Simulation summary

Compound  Symmetry  measured  Theory  Remark  Volume [Å³ per atom]
LaRhPdIn2 intermetallic  P4/nmm  -  GGA-PBEsol  -  21.9
ordered MoReS2.5Se1.5  Pm  -  r²SCAN+D3(BJ)  -  18.7
MoNb2W5  Cmcm  -  GGA-PBEsol  -  16.0
Co5Cu3Al2 intermetallic  Pm  -  PET-OMat-S (machine-learned potential)  -  11.8
cobalt ruthenium phosphide CoRuP2  P21/m  -  r²SCAN+rVV10  -  12.4
sodium barium ruthenium oxide NaBa2RuO6  Fm-3m  -  r²SCAN  -  14.0
Co3Rh5Zn4B4  P1  -  PET-OMat-S (machine-learned potential)  -  11.5
BaRu2O6  Pbam  -  SevenNet-l3i5 (machine-learned potential)  -  13.3
chalcopyrite ZnGeSb2  I-42d  -  GGA-PBEsol  -  28.1
Sn2TiTe2Se4  C2/m  -  rev-vdW-DF2  -  26.8
NiSbTe  P213  -  r²SCAN+rVV10  -  21.0
TaTiSi  P4/mbm  -  r²SCAN+SOC  -  15.7
strontium calcium germanide SrCaGe  P4/nmm  SrCaGe (Pnma): volume 30.77 Å³/atom (diffraction)  MACE-MPA-0 (machine-learned potential)  -  31.8
Ge2TiSiO8  Pmmm  -  HSE  -  9.2
CoPtNi3 intermetallic  R3m  -  PET-OMat-S (machine-learned potential)  -  12.1
Ba2Ni2Si3Ge  Pm  -  GGA-PBEsol  -  19.9
ZnCdGe2P2As2  C2  -  HSE  -  22.6
SrPb2I2Br4  Pm  -  r²SCAN+rVV10  -  38.3
strontium tin antimonide Sr2SnSb2  P4/mbm  -  r²SCAN+SOC  -  32.8
TiNbVIr intermetallic  F-43m  -  r²SCAN  -  14.9
Ni4CuAg2 intermetallic  Cmcm  -  r²SCAN  -  12.6
Ti5Ni4Pd2Al intermetallic  Imm2  -  r²SCAN  -  13.9
Au2Sn  I4/mmm  -  r²SCAN  -  20.1
potassium barium mercury antimonide KBaHgSb  F-43m  -  GGA-PBEsol  -  34.1
TmNi2P2  I4/mmm  -  MACE-MPA-0 (machine-learned potential)  -  13.8
Au7In2Ga2  C2/m  -  GGA-PBEsol  -  19.4
hafnium cobalt silicide HfCoSi  P4/nmm  -  r²SCAN  -  14.5
ordered Mg4Ta1.5Nb0.5O9  P3  -  MACE-MPA-0 (machine-learned potential)  -  11.2
lutetium scandium carbide Lu5Sc3C6  P1  -  HSE  -  15.0
Pt2Al intermetallic  Pnma  -  r²SCAN  -  14.6
ordered Mg0.2Cd0.8S0.4Te0.6  R3m  -  r²SCAN  -  30.7
Ce2Fe2O3S2  I4/mmm  -  r²SCAN  doubtful  15.3